Computed values

| Compound | Symmetry | Case | Functional | Remark | Result | measured |
|---|---|---|---|---|---|---|
| triclinic Mg2V2O7 | - | -1% uniaxial strain along [010] | HISS | doubtful: the cell isn't fully relaxed | average volume per atom 12 A^3/atom | unstrained Mg2V2O7 (P-1): volume = 12.13 Å³/atom (diffraction) |
| GaAlAsSb | P2/m | - | hybrid DFT (HSE06) | - | theoretical Eg 0.0 eV | - |
| ZrGeO4 | P4/nbm | -1% biaxial strain in the (001) plane | DSH | - | theoretical Eg 6.6 eV | - |
| cubic HfO2 | Fm-3m | - | PBEsol+U | - | theoretical minimum vertical band gap 3.747 eV | HfO2 (phase not stated): smallest direct gap = 5.9 eV |